{"compound": "Al2NP", "space_group": "R3m", "system": "(11-20) face, 10.3 Å film", "method": "MACE-MPA-0 (machine-learned potential)", "surface energy [J/m^2]": 0.54}
{"compound": "NiCuAl intermetallic", "space_group": "Cm", "system": "(010) face, 8.2 Å film", "method": "PBE", "work function [eV]": 4.26}
{"compound": "D022 vanadium trialuminide", "system": "(100) face, 3.8 Å film", "method": "r²SCAN", "D(E) averaged from about 0.2 eV below to about 0.2 eV above EF [states/eV per atom]": 1.060}
{"compound": "SrSnO3", "space_group": "Imma", "system": "neutral Sr-on-Sn antisite, 30-atom cell", "method": "revPBE+D3(BJ)", "total spin moment per cell [Bohr magnetons]": 2, "maximum local spin moment [Bohr magnetons]": 0.240}
{"compound": "wurtzite zinc monoselenide", "space_group": "P63mc", "system": "(10-10) face, 3.4 Å film", "method": "HSE06@PBE", "E_vac − E_VBM [eV]": 6.39, "measured": "ZnSe (F-43m): ionisation energy 6.82 eV (vacuum-cleaved surface)"}
{"compound": "Cu3Au-type Cu3Pt", "method": "PBE", "remark": "doubtful: it includes the strain energy of another functional's geometry", "ΔEf [eV atom⁻¹]": -0.11, "measured": "formation enthalpy -43.2 kJ/mol"}
{"compound": "zinc-blende GaP", "space_group": "F-43m", "system": "Cd substituting for Ga, 1 in 16", "method": "PBEsol", "unit-cell parameter a [Å]": 5.458, "⟨d⟩ from the doped site to its 4 NNs [Å]": 2.485, "relative change in mean atomic volume [%]": 1.174}
{"compound": "ordered Al0.25Ga0.75P", "space_group": "P-43m", "method": "PBE", "unit-cell parameter a [Å]": 5.505}